Simulation summary

Formula  Symmetry  System  measured  Functional  Remark  Result
full-Heusler AlCo2Mn  -  -1.2% biaxial strain in the (111) plane  -  r2SCAN meta-GGA  -  min. optical phonon freq. at Γ (imag. as negative) 251.3 cm-1
Sc5Y3O4  C2  -  -  TM  -  density of electronic states g(E) within roughly 0.4 eV on either side of the Fermi level 0.699 states/eV per atom
CdBeSeTe  Pmm2  +1% biaxial strain in the (100) plane  -  GGA-PBEsol  -  volume 25 A^3/atom
Pt2SnHfSe8  P2/m  -  -  HSE06+D3(BJ)  -  calculated bandgap 0.5 eV
YHBrI  P6_3mc  at 1 GPa  -  r²SCAN+D3(BJ)  -  calculated bandgap 3.5 eV
magnesium metatitanate (MgTiO3)  Cmcm  -  -  MACE-MPA-0+D3(BJ) (machine-learned potential)  -  min. optical phonon freq. at Γ (imag. as negative) -64.72 cm-1
Sn2HgNiY  I-4m2  -  -  HISS  without LO-TO splitting  highest Γ-point phonon frequency 219 cm-1
D022 tantalum trialuminide  -  -  volume 15.75 Å³/atom (293 K, diffraction)  PET-MAD-S 1.6 (machine-learned potential)  -  volume 16 A^3/atom
ordered SnS1.5Se0.5  P-3m1  -  -  HSE06+D3(BJ)  -  calculated bandgap 1.9 eV
ordered BeTe0.75Se0.25  Amm2  +3% biaxial strain in the (010) plane  -  GFN1-xTB (tight binding)  -  min. optical phonon freq. at Γ (imag. as negative) 45.37 cm-1
ScB3N4  P-4m2  on the lattice of AlB3N4  -  r2SCAN meta-GGA  -  average distance from each atom to its closest neighbor 1.609 Å; ⟨dNN⟩ (Sc site, 4-fold coordination) 1.946 Å
Hg4S2SeTe  Amm2  -  -  r2SCAN meta-GGA  -  enthalpy of formation -0.2 eV per atom
As4O5  P21/m  -  -  rVV10  -  enthalpy of formation -1.1 eV per atom
Mo5Lu  P4/mmm  -0.5% uniaxial strain along [100]  -  r2SCAN meta-GGA  without LO-TO splitting  highest Γ-point phonon frequency 265 cm-1
GaZn2SrGe  Imm2  -  -  r²SCAN+rVV10  -  density of electronic states g(E) within roughly 0.2 eV on either side of the Fermi level 0.200 states/eV per atom
AlCsSe3  Cc  +1.6% biaxial strain in the (001) plane, other dimensions held  -  HSE06 hybrid DFT  -  min. optical phonon freq. at Γ (imag. as negative) 18.89 cm-1